PBEsol run on B2PSb in C2/m finished: volume = 12.6 Å³ per atom
rVV10 run on ZrIr2SSe5 in Cm, at 3 GPa finished: volume = 20.8 Å³ per atom
AM05 run on MgCd2AsClI2 in Pm finished: volume = 35.1 Å³ per atom
r2SCAN+rVV10 run on PtCuAl2 in Fm-3m finished: volume = 13.6 Å³ per atom
SG4 run on ordered AuGa0.5Al0.5O2 in Pmma finished: volume = 11.5 Å³ per atom
r2SCAN+SOC run on TiRhZn in C2/c finished: volume = 14.4 Å³ per atom
HSE06 run on InGa5ScN7 in R3m finished: volume = 12.4 Å³ per atom
LDA run on KSeS7 in Cm finished: volume = 24.6 Å³ per atom
r2SCAN+rVV10 run on La6WO12 in R-3 finished: volume = 15.9 Å³ per atom
PET-OMat-S (machine-learned potential) run on CuAu-ordered Ga0.5Al0.5N, P = 6 GPa finished: volume = 10.8 Å³ per atom
r2SCAN run on SnO2 in C2/m finished: volume = 14.0 Å³ per atom [observed: SnO2 (P42/mnm): volume = 11.91 Å³/atom (diffraction)]
r2SCAN+D4 run on MgCdZn3S5 in R3m, -1% biaxial strain in the (0001) plane finished: volume = 20.8 Å³ per atom
SevenNet-0 (machine-learned potential) run on InAlZnO4 in R3m finished: volume = 11.7 Å³ per atom
MACE-MPA-0 (machine-learned potential) run on Hf2NbC3 in P-3m1 finished: volume = 12.1 Å³ per atom
PBEsol run on Al2B2PAs3 in Cm finished: volume = 17.3 Å³ per atom
PBEsol run on ZrZn2Ge in I4/mmm finished: volume = 16.7 Å³ per atom